First-principles data

Task: estimate the DFT (PBEsol) result for ordered RuSi0.125Ge0.875 (R3).
Answer: bulk elastic modulus 200 GPa

Q: What does DFT (PBEsol) give for YSc4 (I4/mmm)?
A: The bulk elastic modulus is 51 GPa.

Q: What does PET-OMat-S (machine-learned potential) give for ordered Mg2RuAl0.75In0.25 (Imm2)?
A: The bulk elastic modulus is 82 GPa.

Task: estimate the MACE-MPA-0 (machine-learned potential) result for Ba4ZrTa3O12 (R-3m).
Answer: bulk elastic modulus 103 GPa

Q: What does SevenNet-0+D3(BJ) (machine-learned potential) give for Gd3CuO6 (P-1)?
A: The bulk elastic modulus is 87 GPa.

Task: estimate the DFT (PBEsol) result for YCo2Ga2 (P4/nmm).
Answer: bulk elastic modulus 131 GPa

Q: What does PET-OMat-S (machine-learned potential) give for Fe2Rh8PtAuGa4 (I4/mmm)?
A: The bulk elastic modulus is 184 GPa.

Q: What does MACE-MPA-0 (machine-learned potential) give for ordered BaMgSi0.5Ge0.5 (Pmc2_1)?
A: The bulk elastic modulus is 35 GPa.

Q: What does DFT (PBEsol) give for ScRu2CoGa4 (R-3m)?
A: The bulk elastic modulus is 161 GPa.

Q: What does DFT (r2SCAN) give for PtCu3 (Fmmm)?
A: The bulk elastic modulus is 189 GPa.

Task: estimate the DFT (PBEsol) result for Hf5Co4Zn (P4/mmm).
Answer: bulk elastic modulus 154 GPa

Q: What does PET-MAD-S 1.6 (machine-learned potential) give for Zr3RhN (Cmcm)?
A: The bulk elastic modulus is 150 GPa.

Q: What does DFT (PBEsol) give for Ta4WMn5 (P4/mmm)?
A: The bulk elastic modulus is 269 GPa.

Q: What does MACE-MPA-0+D3(BJ) (machine-learned potential) give for AgCdGaTe3 (Cm)?
A: The bulk elastic modulus is 42 GPa.

Task: estimate the MACE-MPA-0 (machine-learned potential) result for PbTi2SnO6 (Amm2) (remark: doubtful: it relaxed to a cell whose proportions differ from the given one's by over 8%).
Answer: bulk elastic modulus 69 GPa

Task: estimate the DFT (PBEsol) result for Cs3Bi3S3TeSe2 (Cm).
Answer: bulk elastic modulus 35 GPa

Task: estimate the PET-OMat-S (machine-learned potential) result for W4Ta3Mo9 (Pm-3m).
Answer: bulk elastic modulus 254 GPa

Task: estimate the hybrid DFT (HSE06) result for PbCd3S4 (Cm).
Answer: bulk elastic modulus 33 GPa

Task: estimate the rVV10 result for rock-salt plutonium monoselenide.
Answer: bulk elastic modulus 63 GPa
As measured, PuSe (Fm-3m) has a bulk modulus of 98 GPa (high-pressure experiment).

Task: estimate the DFT (PBEsol) result for Mg4La5Al (P4/mmm).
Answer: bulk elastic modulus 38 GPa

Q: What does DFT (r2SCAN) give for Mn2Fe2Co (Fmmm) (remark: doubtful: it relaxed to a cell whose proportions differ from the given one's by over 8%)?
A: The bulk elastic modulus is 140 GPa.

Q: What does DFT (PBEsol) give for LaYO2Te (I4mm)?
A: The bulk elastic modulus is 79 GPa.

Task: estimate the MACE-MPA-0 (machine-learned potential) result for Cu2RhTi2Al (I4/mmm).
Answer: bulk elastic modulus 142 GPa

Q: What does DFT (PBEsol) give for YLuBiSbO8 (C2)?
A: The bulk elastic modulus is 148 GPa.

Q: What does PET-MAD-S 1.6 (machine-learned potential) give for Cs2PdH6 (Fm-3m)?
A: The bulk elastic modulus is 12 GPa.

Task: estimate the DFT (PBEsol) result for Co3GaAl2 (P4/mmm).
Answer: bulk elastic modulus 197 GPa

Q: What does DFT (r2SCAN) give for Sr3Ni (P6322)?
A: The bulk elastic modulus is 18 GPa.

Q: What does PET-OMat-S (machine-learned potential) give for NbNiAl2 (I-4m2)?
A: The bulk elastic modulus is 135 GPa.

Task: estimate the DFT (r2SCAN) result for Ba2CuSi2O7 (P-42_1m).
Answer: bulk elastic modulus 93 GPa

Task: estimate the PET-OMat-S (machine-learned potential) result for Sr2MgPt2Sn3 (Cm).
Answer: bulk elastic modulus 55 GPa

Task: estimate the DFT (PBEsol) result for Au3AgZn4 (R-3m).
Answer: bulk elastic modulus 135 GPa

Task: estimate the PET-OMat-S (machine-learned potential) result for Zr4SiC2P (P-6m2).
Answer: bulk elastic modulus 156 GPa